GaN in P63/mmc
functional: GW (G0W0@PBE)
theoretical minimum direct energy gap: 2.663 eV
measured: GaN (hexagonal, P63mc): band gap = 3.44 eV (298 K)

AlB2P2Sb in P3m1, #156
functional: GW (G0W0@LDA)
theoretical minimum direct energy gap: 1.089 eV

lithium chloride in P6_3mc, #186, +1.5% shear deformation between [0001] and [11-20]
functional: HSE06@PBE
theoretical minimum direct energy gap: 7.290 eV
measured: unstrained LiCl (NaCl structure, Fm-3m): band gap = 9.4 eV

Zr3Si5C8 in P-4, #81, under biaxial strain of +1.5% in the (100) plane, other dimensions fixed
functional: MS2
theoretical minimum direct energy gap: 0.662 eV

SiZr3O8 in Pmm2, #25
functional: DFT (PBE)
theoretical minimum direct energy gap: 2.797 eV

In2AlGaN4 in Pm
functional: HSE06@PBE
theoretical minimum direct energy gap: 1.682 eV

zinc-blende ZnSe, under biaxial strain of +1% in the (001) plane, other dimensions fixed
functional: PBEsol0
theoretical minimum direct energy gap: 2.405 eV
measured: unstrained ZnSe (F-43m): band gap = 2.58 eV (298 K, direct)

GeBi4Te7 in P-3m1, #164, +1% (0001) biaxial strain
functional: HSE06@PBE
remark: doubtful: the step to a band edge, which was taken from another method's bands, may not hold here
theoretical minimum direct energy gap: 0.587 eV
measured: unstrained GeBi4Te7 (P-3m1): band gap = 0.21 eV (powder, temperature dependence of resistivity in the intrinsic region)

B1 magnesia
functional: GW (G0W0@PBEsol)
theoretical minimum direct energy gap: 6.867 eV
measured: band gap = 7.8 eV (rock-salt, approximate)

Bi3SbTe6, sheet
functional: PBE+D3(BJ)
theoretical minimum direct energy gap: 1.210 eV

CaGaGeH in P3m1, #156, under biaxial strain of +2% in the (0001) plane, other dimensions fixed
functional: DFT-LDA
theoretical minimum direct energy gap: 0.446 eV

AgCu7O4 (silver copper oxide) in R-3m, #166
functional: HSE06+D3(BJ)
theoretical minimum direct energy gap: 1.944 eV

α-tungstic oxide in P4/nmm, #129
functional: GW (G0W0@PBEsol)
theoretical minimum direct energy gap: 1.218 eV
measured: WO3 (P21/c): smallest direct gap = 3.5 eV (direct optical gap, photoelectrochemical)

Bi2Se2Te, two-dimensional (2D) nanosheet
functional: HSE06 hybrid DFT
theoretical minimum direct energy gap: 1.939 eV

Lu4S5O in Cm, #8
functional: r2SCAN meta-GGA
theoretical minimum direct energy gap: 2.671 eV

Sr2TiSnO6 (strontium titanium tin oxide) in P4/m, #83, -1.5% (110) biaxial strain
functional: rev-vdW-DF2
theoretical minimum direct energy gap: 3.035 eV

CaAg2GeO4 in I-42m, #121, +2.4% uniaxial strain parallel to [100]
functional: PBE0@PBE
theoretical minimum direct energy gap: 2.652 eV

ordered Sc0.5Al0.5N in P3m1, #156, under 3 GPa pressure
functional: WC
theoretical minimum direct energy gap: 3.148 eV

ordered In0.5Ga0.5N in P-6m2, #187
functional: HSE06 hybrid DFT
theoretical minimum direct energy gap: 1.297 eV
measured: In0.5Ga0.5N (alloy, wurtzite, P63mc): band gap = 1.75 eV (film, 295 K, optical absorption)

Sn2S3Se in P3m1, at 1 GPa
functional: HSE06@PBE
theoretical minimum direct energy gap: 1.676 eV

ZnSnO2 (zinc tin oxide) in P4mm, #99, under 4 GPa pressure
functional: DFT-LDA
theoretical minimum direct energy gap: 1.349 eV

scandium orthoaluminate in P3m1, #156, under 10 GPa pressure
functional: B3PW91
theoretical minimum direct energy gap: 6.110 eV

Zn2HfSnO6 (zinc hafnium tin oxide) in R3, #146, -1.5% uniaxial strain parallel to [0001]
functional: DFT (PBE)
theoretical minimum direct energy gap: 2.544 eV

ordered InSe0.25S0.75 in Pm, #6
functional: DFT (PBEsol)
theoretical minimum direct energy gap: 1.341 eV